Simulation summary

| Crystal | Symmetry | System | Theory | Result | observed |
|---|---|---|---|---|---|
| MgO₄Se | Cmcm | -1.5% equibiaxial strain in (001) | GGA-PBE | lattice parameter a 5.417 angstrom; lattice constant b 8.217 angstrom; c 6.752 angstrom; theoretical density 3.697 g cm⁻³; average nearest-neighbor distance 1.725 angstrom; shortest Mg–neighbor distance in the first coordination shell 2.033 angstrom | - |
| Li4Br3Cl | Pm-3m | - | GGA-PBE | lattice parameter a 5.431 angstrom; theoretical density 3.140 g cm⁻³; average nearest-neighbor distance 2.715 angstrom; shortest Li–neighbor distance in the first coordination shell 2.715 angstrom; maximum distance from Li to its first-shell neighbors 2.715 angstrom | - |
| InNPSb | P3m1 | +1% equibiaxial strain in (0001) | PBE+D3(BJ) | lattice parameter a 3.659 angstrom; c 7.884 angstrom; theoretical density 5.113 g cm⁻³; average nearest-neighbor distance 2.352 angstrom; shortest P–neighbor distance in the first coordination shell 2.572 angstrom; maximum distance from P to its first-shell neighbors 2.572 angstrom | - |
| Zr2TlC | P63/mmc | -3% biaxial strain in the (11-20) plane | GGA-PBEsol | lattice parameter a 3.280 angstrom; c 14.42 angstrom; theoretical density 9.630 g cm⁻³; average nearest-neighbor distance 2.443 angstrom; shortest C–neighbor distance in the first coordination shell 2.234 angstrom; maximum distance from C to its first-shell neighbors 2.282 angstrom | unstrained Zr2TlC (M2AX (211 MAX phase), P63/mmc): density 9.17 g/cm³ (theoretical density from lattice parameters); unstrained Zr2TlC (P63/mmc): a = 3.36, c = 14.78 Å (experimental value quoted in a DFT paper's table) |
| 2H-NbSe2 | P63/mmc | +1% biaxial strain in the (0001) plane | r2SCAN+D3(BJ) | lattice parameter a 3.495 angstrom; c 12.48 angstrom; theoretical density 6.310 g cm⁻³; average nearest-neighbor distance 2.604 angstrom; shortest Se–neighbor distance in the first coordination shell 2.604 angstrom; maximum distance from Se to its first-shell neighbors 2.604 angstrom | unstrained NbSe2 (P63/mmc): a = 3.445 Å (powder X-ray diffraction), density 6480 kg/m³ |
| AgCu2Sn | F-43m | at 4 GPa | GGA-PBEsol | lattice parameter a 6.221 angstrom; theoretical density 9.756 g cm⁻³; average nearest-neighbor distance 2.694 angstrom; shortest Sn–neighbor distance in the first coordination shell 2.694 angstrom; maximum distance from Sn to its first-shell neighbors 2.694 angstrom; relative volume change -3.126 % | - |
| ordered Hf₀.₅Zr₀.₅C | R3̄m | - | GGA-PBEsol | lattice parameter a 3.280 angstrom; c 16.07 angstrom; theoretical density 9.776 g cm⁻³; average nearest-neighbor distance 2.313 angstrom; shortest C–neighbor distance in the first coordination shell 2.308 angstrom; maximum distance from C to its first-shell neighbors 2.331 angstrom | - |
| anti-CdI2-type CTa₂ | - | pressurized to 20 GPa | GGA-PBE | lattice parameter a 3.054 angstrom; c 4.857 angstrom; theoretical density 15.83 g cm⁻³; average nearest-neighbor distance 2.158 angstrom; shortest Ta–neighbor distance in the first coordination shell 2.158 angstrom; maximum distance from Ta to its first-shell neighbors 2.158 angstrom | CTa2 (CdI2 type (C6), P-3m1) at ambient pressure: a = 3.1, c = 4.94 Å; CTa2 (P-3m1) at ambient pressure: density 15.1 g/cm³ (298 K) |
| orthorhombic BF₄Na | - | - | GGA-PBEsol | lattice parameter a 6.829 angstrom; lattice constant b 6.170 angstrom; c 6.835 angstrom; theoretical density 2.532 g cm⁻³; average nearest-neighbor distance 1.559 angstrom | a = 6.842, b = 6.272, c = 6.795 Å (293 K, synchrotron powder XRD, on the paper's own axes), density 2.47 g/cm³ (orthorhombic) |
| ordered Hf₀.₇₅Zr₀.₂₅O₂ | I4̄2m | under uniaxial strain of +1% in the [001] direction | GGA-PBEsol | lattice parameter a 5.030 angstrom; c 10.39 angstrom; theoretical density 9.536 g cm⁻³; average nearest-neighbor distance 2.055 angstrom; shortest Hf–neighbor distance in the first coordination shell 2.050 angstrom; maximum distance from Hf to its first-shell neighbors 2.055 angstrom | - |
| Li2TmNiO4 | P3121 | - | PBE+U | lattice parameter a 5.149 angstrom; c 12.14 angstrom | - |
| CaCdCl4 | - | sheet | GGA-PBE | lattice parameter a 4.031 angstrom; lattice constant b 6.927 angstrom; average nearest-neighbor distance 2.692 angstrom; distance between the outermost atomic planes 2.857 angstrom | - |
| ordered Cd₀.₂₅Zn₀.₇₅O | P3m1 | - | GGA-PBEsol | lattice parameter a 3.293 angstrom; c 10.89 angstrom; theoretical density 6.051 g cm⁻³; average nearest-neighbor distance 1.985 angstrom; shortest Cd–neighbor distance in the first coordination shell 2.144 angstrom; maximum distance from Cd to its first-shell neighbors 2.200 angstrom | - |
| BiSbV₃ | R3̄m | - | GGA-PBE | lattice parameter a 5.556 angstrom; c 21.19 angstrom | - |
| C₅Ta₃WZr | Cm | - | GGA-PBEsol | lattice parameter a 10.47 angstrom; lattice constant b 3.151 angstrom; c 7.737 angstrom; theoretical density 13.13 g cm⁻³; average nearest-neighbor distance 2.199 angstrom; β angle of the conventional unit cell 119.5 degrees | - |
| Cr₂MnS₄ | C2/m | - | GGA-PBEsol | lattice parameter a 12.42 angstrom; lattice constant b 3.407 angstrom; c 5.924 angstrom; theoretical density 4.328 g cm⁻³; average nearest-neighbor distance 2.344 angstrom; β angle of the conventional unit cell 118.4 degrees | - |
| β-N₄Si₃ | - | - | GGA-PBEsol | lattice parameter a 7.625 angstrom; c 2.910 angstrom; theoretical density 3.179 g cm⁻³; average nearest-neighbor distance 1.736 angstrom | a = 7.608, c = 2.911 Å (β), density 3.2 g/cm³ (ceramic, hot-pressed, >95% N4Si3) |
| BaS₃Sr₂ | P3̄m1 | - | GGA-PBEsol | lattice parameter a 4.304 angstrom; c 10.57 angstrom; theoretical density 4.002 g cm⁻³; average nearest-neighbor distance 3.027 angstrom | - |
| CrGe₃La | P6₃/mmc | -1% equibiaxial strain in (0001) | GGA-PBEsol | lattice parameter a 6.065 angstrom; c 5.681 angstrom; theoretical density 7.501 g cm⁻³; average nearest-neighbor distance 2.577 angstrom; shortest Cr–neighbor distance in the first coordination shell 2.461 angstrom; maximum distance from Cr to its first-shell neighbors 2.461 angstrom | unstrained CrGe3La (hexagonal perovskite, P63/mmc): a = 6.169, c = 5.752 Å (5 K, neutron powder diffraction) |
| Ba₂O₆RuTi | P4/mmm | -0.5% equibiaxial strain in (001) | GGA-PBEsol | lattice parameter a 3.943 angstrom; c 8.016 angstrom; theoretical density 6.922 g cm⁻³; average nearest-neighbor distance 2.136 angstrom; shortest Ti–neighbor distance in the first coordination shell 1.972 angstrom; maximum distance from Ti to its first-shell neighbors 1.977 angstrom | - |
| rutile-type O₂W | - | - | r²SCAN | lattice parameter a 4.981 angstrom; c 2.682 angstrom; theoretical density 10.77 g cm⁻³; average nearest-neighbor distance 1.969 angstrom | O2W (monoclinic, P21/c): density 10.8 g/cm³ (298 K) |
| Sr2HfSnO6 | I4/m | -1% biaxial strain in the (001) plane | GGA-PBEsol | lattice parameter a 5.641 angstrom; c 8.271 angstrom; theoretical density 7.172 g cm⁻³; average nearest-neighbor distance 2.155 angstrom; shortest O–neighbor distance in the first coordination shell 2.043 angstrom; maximum distance from O to its first-shell neighbors 2.073 angstrom | - |
| CdMnTe₂ | Cm | - | GGA-PBEsol | lattice parameter a 7.699 angstrom; lattice constant b 4.513 angstrom; c 7.738 angstrom; theoretical density 5.531 g cm⁻³; average nearest-neighbor distance 2.704 angstrom; β angle of the conventional unit cell 109.4 degrees | - |
| KLaHf2O6 | Fm-3m | - | r²SCAN | lattice parameter a 8.219 angstrom; theoretical density 7.549 g cm⁻³; average nearest-neighbor distance 2.225 angstrom; shortest O–neighbor distance in the first coordination shell 2.055 angstrom; maximum distance from O to its first-shell neighbors 2.055 angstrom | - |
| AgLaNb₂O₇ | I4̄m2 | - | GGA-PBEsol | lattice parameter a 3.878 angstrom; c 21.11 angstrom; theoretical density 5.695 g cm⁻³; average nearest-neighbor distance 2.027 angstrom; shortest O–neighbor distance in the first coordination shell 1.792 angstrom; maximum distance from O to its first-shell neighbors 2.234 angstrom | - |
| Pd2Ge | P63/mmc | at 2.5 GPa | GGA-PBEsol | lattice parameter a 4.255 angstrom; c 5.523 angstrom; theoretical density 10.95 g cm⁻³; average nearest-neighbor distance 2.558 angstrom; shortest Ge–neighbor distance in the first coordination shell 2.457 angstrom; maximum distance from Ge to its first-shell neighbors 2.818 angstrom | Pd2Ge (Fe2P type, P-62m) at ambient pressure: density 10.69 g/cm³ (X-ray density) |
| KLaO₆Ti₂ | Amm2 | under uniaxial strain of +1% in the [100] direction | GGA-PBEsol | lattice parameter a 7.883 angstrom; lattice constant b 5.481 angstrom; c 5.480 angstrom; theoretical density 5.186 g cm⁻³; average nearest-neighbor distance 2.095 angstrom; shortest Ti–neighbor distance in the first coordination shell 1.916 angstrom | - |
| Zr5TaC4 | P3m1 | at 4.5 GPa | r²SCAN | lattice parameter a 3.269 angstrom; c 16.18 angstrom; theoretical density 7.595 g cm⁻³; average nearest-neighbor distance 2.237 angstrom; shortest Zr–neighbor distance in the first coordination shell 2.225 angstrom; maximum distance from Zr to its first-shell neighbors 2.388 angstrom | - |
| Nb2VN3 | P-6m2 | +1.2% biaxial strain in the (0001) plane | r²SCAN | lattice parameter a 2.927 angstrom; c 16.73 angstrom; theoretical density 7.458 g cm⁻³; average nearest-neighbor distance 2.182 angstrom; shortest Nb–neighbor distance in the first coordination shell 2.216 angstrom; maximum distance from Nb to its first-shell neighbors 2.227 angstrom | - |
| ordered W₀.₅Mo₀.₅Te₂ | - | freestanding sheet | GGA-PBE | lattice parameter a 3.479 angstrom; lattice constant b 6.330 angstrom; average nearest-neighbor distance 2.748 angstrom; distance between the outermost atomic planes 4.154 angstrom | - |
| GaNbO₆Pb₂ | P4/mmm | - | GGA-PBE | lattice parameter a 4.017 angstrom; c 8.054 angstrom; theoretical density 8.600 g cm⁻³; average nearest-neighbor distance 2.132 angstrom | - |
| HfSe₄Sn | P4̄m2 | - | GGA-PBEsol | lattice parameter a 4.554 angstrom; c 7.027 angstrom; theoretical density 6.985 g cm⁻³; average nearest-neighbor distance 2.647 angstrom | - |